Q: What does HSE06 give for tetragonal copper zirconium phosphide (CuZrP₂) in P4/nmm?
A: The N(E) within ~0.2 eV of EF is 0.277 states/eV per atom.

Q: What does HSE06 give for the (110) facet of tetragonal Mn-Co-Ga compound MnCo₂Ga₃ in P4/mmm (t_film = 5.9 Å)?
A: The N(E) within ~0.2 eV of EF is 0.167 states/eV per atom, the degree of spin polarisation around EF is 22.64 % and the maximum spin magnetic moment on a single atom is 4.084 μ_B.

Q: What does PBEsol give for the (010) facet of orthorhombic Ti-Ni compound TiNi₅ in Cmmm (t_film = 15.8 Å)?
A: The N(E) within ~0.2 eV of EF is 1.097 states/eV per atom.

Q: What does BEEF-vdW give for trigonal Co-Pt compound CoPt in P3̄m1?
A: The N(E) within ~0.2 eV of EF is 0.721 states/eV per atom, the avg. Fermi velocity vF is 4.857 10⁵ m/s, the degree of spin polarisation around EF is -48.20 % and the maximum spin magnetic moment on a single atom is 1.856 μ_B.
When CoPt (P4/mmm) is measured, the ordered moment is 1.7 μB (powder, for Co, neutron diffraction).

Task: estimate the HSE06 result for the (100) facet of tetragonal barium manganese rhodium phosphide (BaMnRhP₂) in I4̄m2 (t_film = 7.8 Å).
Answer: N(E) within ~0.2 eV of EF 0.393 states/eV per atom, degree of spin polarisation around EF 46.18 % and maximum spin magnetic moment on a single atom 3.626 μ_B

Task: estimate the PBEsol result for a (101̄0) slab of Ti-In-Al compound Ti₃In₃Al₂ (approximately 13 Å thick, indexed in the ordered unit cell, with Ga on the outermost Al sites).
Answer: N(E) within ~0.2 eV of EF 0.749 states/eV per atom

Task: estimate the vdW-DF-C09 result for the (100) surface of YPt2Cu2 in I4/mmm (3.7 Å film) (remark: doubtful).
Answer: N(E) within ~0.2 eV of EF 0.507 states/eV per atom

Q: What does vdW-DF2 give for the (110) facet of tetragonal V-Mo-Fe compound V₅MoFe₄ in P4/mmm (t_film = 6.2 Å) (remark: doubtful)?
A: The N(E) within ~0.2 eV of EF is 1.335 states/eV per atom, the degree of spin polarisation around EF is 2.16 % and the maximum spin magnetic moment on a single atom is 1.370 μ_B.

Q: What does WC give for PdNiCu2 in R-3m?
A: The N(E) within ~0.2 eV of EF is 0.722 states/eV per atom, the avg. Fermi velocity vF is 4.126 10⁵ m/s and the maximum spin magnetic moment on a single atom is 0.000 μ_B.

Q: What does TASK give for the (112̄0) facet of hexagonal zirconium nickel germanide (ZrNiGe) in P6₃mc (t_film = 8.1 Å)?
A: The N(E) within ~0.2 eV of EF is 0.383 states/eV per atom.

Q: What does PBEsol give for a (110) slab of ordered CoGa₀.₅Al₀.₅ (roughly 8 Å in thickness, outermost Al sites occupied by Mn)?
A: The N(E) within ~0.2 eV of EF is 0.944 states/eV per atom, the degree of spin polarisation around EF is 22.25 % and the maximum spin magnetic moment on a single atom is 3.134 μ_B.

Task: estimate the HSE06 result for orthorhombic yttrium indium sulfide (Y₃InS) in Cmcm.
Answer: N(E) within ~0.2 eV of EF 0.636 states/eV per atom